Crystal & Space group & System & lab value & Method & Remark & Result \\
\hline
delafossite AgInO$_{2}$ & - & - & optical gap 2.1 eV (from a Tauc plot, at an unstated temperature, by diffuse reflectance, on a powder) & DFT-HSE06 & - & theoretical largest spacing between adjacent energy levels near the Fermi level 1.628 eV; theoretical energy of the lowest unoccupied state relative to the highest occupied state 1.628 eV \\
La$_{4}$PSeS$_{2}$ & I$\bar{4}$m2 & - & - & SevenNet-l3i5 (machine-learned potential) & - & ΔE$_{f}$ -2.0 eV/atom \\
Sc$_{2}$V$_{2}$AsP$_{3}$O$_{16}$ & Cm & - & - & DFT-r2SCAN & - & D$_{calc}$ 3.715 g/cm³; mean nearest-neighbour (NN) spacing 1.640 Å; unit-cell parameter a 15.13 Å; lattice parameter b 5.337 Å; lattice parameter c 7.951 Å; ∠(a, c) of the conventional cell 121.0 ° \\
Zr3GeO & Cmcm & (100) surface, 3.5 Å film & - & DFT (LDA) & doubtful: it includes the strain energy of another functional's geometry & surface energy σ 2.0 J/m² \\
In$_{6}$N$_{2}$P$_{3}$As & Cm & Si dopant on an As site ($\mathrm{Si_{As}}$), 1 in 4 & - & DFT-r2SCAN & doubtful & total magnetization of the cell 0.250 μB; maximum site-projected spin moment 0.055 μB \\
TiPtSi$_{2}$ & Pmn2$_{1}$ & Ge dopant on a Si site ($\mathrm{Ge_{Si}}$) (next to 4 Pt, 3 Si and 3 Ti), 1 in 16 & - & DFT-HSE06 & - & DOS near E$_{F}$ (about ±0.4 eV) 0.335 states/eV per atom \\
W$_{3}$SiO$_{8}$ & C222 & - & - & rev-vdW-DF2 & doubtful: it includes the strain energy of another functional's geometry & ΔE$_{f}$ -2.1 eV/atom \\
LiAuC$_{2}$ & P$\bar{6}$m2 & (11$\bar{2}$0)-oriented surface, 13.1 Å film & - & DFT-PBEsol & - & CBM depth below vacuum 5.0 eV \\
YAgPb$_{2}$S$_{4}$ & P2/m & - & - & DFT-r2SCAN & - & cell volume per atom 24 Å^3/atom \\
CaAg$_{2}$GeSi & I4mm & (100)-oriented surface, 6.4 Å film & - & DFT-HSE06 & doubtful: it includes the strain energy of another functional's geometry & surface energy σ 1.0 J/m² \\
Zn$_{8}$SSe$_{7}$ & Cm & neutral S-on-Se antisite defect ($\mathrm{S_{Se}}$) (site 5 of 5), 32-atom cell, from the pure elements & - & DFT-PBEsol & doubtful: it relaxed to a cell whose proportions differ from the given one's by over 8% & ΔE$_{f}$ -0.3 eV \\
MgLaCu2Ga2 & C2/m & - & - & DFT (LDA) & - & DOS near E$_{F}$ (about ±0.4 eV) 0.548 states/eV per atom \\
NbNi$_{4}$Al$_{5}$ & P4/mmm & (110)-oriented surface, 8.1 Å film & - & DFT-HSE06 & doubtful: it includes the strain energy of another functional's geometry & surface energy σ 1.9 J/m² \\
TiNi$_{2}$Al$_{5}$ & P2/m & In dopant on an Al site ($\mathrm{In_{Al}}$) (site 3 of 4), 1 in 20 & - & PET-MAD-S 1.6 (machine-learned potential) & - & substitution energy E$_{sub}$ 0.9 eV \\
V$_{2}$Pd$_{3}$ & Cmcm & (100)-oriented surface, 13.5 Å film & - & DFT-r2SCAN & - & net spin moment 0.7 μB/atom \\
Ba2Cu2Cr2Te5S & Pm & - & - & DFT-PBEsol & - & DOS near E$_{F}$ (about ±0.4 eV) 0.213 states/eV per atom; electron spin polarization in an energy window around E$_{F}$ 56.86 %; maximum site-projected spin moment 3.025 μB \\
Ti$_{4}$Ir$_{2}$Co$_{4}$NiPtAl$_{4}$ & I$\bar{4}$2m & - & - & PET-OMat-S (machine-learned potential) & - & bulk elastic modulus 176 GPa \\
Y5Bi4S & I4/m & (110) surface, 20.4 Å film & - & SOGGA & doubtful: it includes the strain energy of another functional's geometry & surface energy σ 0.9 J/m² \\
In$_{6}$GaAlP$_{8}$ & R3m & neutral P monovacancy ($\mathrm{V_{P}}$) (site 4 of 8), 48-atom cell & - & DFT-r2SCAN & - & mean outward NN displacement Δr around the defect -0.058 Å; largest host-atom relaxation distance 0.777 Å \\
Ca$_{5}$Hg$_{3}$ & Fmmm & Ga dopant on a Hg site ($\mathrm{Ga_{Hg}}$) (9-fold site), 1 in 12 & - & DFT-PBEsol & - & DOS near E$_{F}$ (about ±0.4 eV) 0.904 states/eV per atom \\
Fe$_{7}$Co & P4/mmm & - & - & DFT-r2SCAN & - & DOS near E$_{F}$ (about ±0.4 eV) 0.626 states/eV per atom; electron spin polarization in an energy window around E$_{F}$ -39.08 %; maximum site-projected spin moment 2.652 μB \\
Ta2W3 & P4/mmm & (110) surface, 9.0 Å film & - & DFT-r2SCAN & - & DOS near E$_{F}$ (about ±0.2 eV) 0.674 states/eV per atom \\
Co$_{3}$AsO$_{8}$ & R$\bar{3}$m & - & - & PBEsol+DMFT & - & largest long-lived d-shell local moment in the paramagnetic state 0.650 μB; max. instantaneous d moment 1.427 μB \\
Zr$_{2}$NiAsP & P6$_{3}$/mmc & neutral Ni-on-Zr antisite defect ($\mathrm{Ni_{Zr}}$), 30-atom cell, from the pure elements & - & DFT-r2SCAN & - & ΔE$_{f}$ 3.2 eV \\